Computed values

When Ge2Si3 (#8) is calculated with HSE06, the atomic volume is 21.1 Å³/atom.
We ran HSE06 on ZrIr2In (#139) and found that its atomic volume is 16.9 Å³/atom.
When NaLaSnO4 (#129) is calculated with r²SCAN+D3(BJ), the atomic volume is 14.4 Å³/atom.
We ran r²SCAN on Ga3AlN2P2 (#35) and found that its atomic volume is 15.3 Å³/atom.
When Ta2NbSi3C6 (#156) is calculated with HSE12s, the atomic volume is 12.1 Å³/atom.
When SnGe4C (#119) ((001) in-plane biaxial strain of +1.5%) is calculated with PET-OMAD-S (machine-learned potential), the atomic volume is 20.6 Å³/atom.
When RbLiCdF6 (#149) is calculated with HISS, the atomic volume is 17.1 Å³/atom.
We ran rigid-ion Morse (force field) on Ca6SnO8 (Fm-3m) (at 1.5 GPa) and found that its atomic volume is 14.2 Å³/atom.
When SrAgI2Br (#5) is calculated with r²SCAN, the atomic volume is 36.6 Å³/atom.
When Mg2Zn3Te5 (#119) (uniaxial strain ε = +0.75% along [110]) is calculated with MACE-MPA-0 (machine-learned potential), the atomic volume is 31.8 Å³/atom.
When Ba3NF3 (#11) is calculated with PET-MAD-S 1.6 (machine-learned potential), the atomic volume is 23.0 Å³/atom.
When YSc4InN6 (#47) is calculated with PBEsol, the atomic volume is 11.9 Å³/atom.
We ran r²SCAN+D3(BJ) on Br2ICl (#12) and found that its atomic volume is 33.0 Å³/atom.
When HfSn2S4Se2 (P-3m1) is calculated with LDA, the atomic volume is 22.5 Å³/atom.
We ran MACE-MPA-0+D3(BJ) (machine-learned potential) on In2Al3Sb5 (#119) (at 1 GPa) and found that its atomic volume is 30.5 Å³/atom.
We ran MACE-MPA-0 (machine-learned potential) on ScCo2ZnGe2 (#164) and found that its atomic volume is 14.7 Å³/atom.
We ran vdW-DF3-opt1 on hexagonal boron nitride and found that its atomic volume is 8.8 Å³/atom. Measurements on BN (P63/mmc) find a volume of 9.04 Å³/atom (diffraction).
We ran HISS on L10 NiFe (#123) (remark: doubtful: the cell isn't fully relaxed) and found that its atomic volume is 12.4 Å³/atom. Experiment gives it a volume of 11.49 Å³/atom (diffraction).
We ran LDA on InGa3Al2N6 (#25) and found that its atomic volume is 11.6 Å³/atom.
When Ga2Al2P3As (#160) is calculated with GFN1-xTB (tight binding), the atomic volume is 22.0 Å³/atom.
When WTiSe3Te (#156) ((0001) in-plane biaxial strain of -4.5%) is calculated with rVV10, the atomic volume is 21.8 Å³/atom.
When silver(II) trifluoromethanesulfonate (#2) is calculated with HSE06+D3(BJ), the atomic volume is 14.0 Å³/atom. Experiment gives it a volume of 13.86 Å³/atom (293 K, diffraction).
We ran TM on Pt5Au (#123) (at 5 GPa) and found that its atomic volume is 15.1 Å³/atom.
We ran r²SCAN on Sb4GaNAs4 (#82) and found that its atomic volume is 24.7 Å³/atom.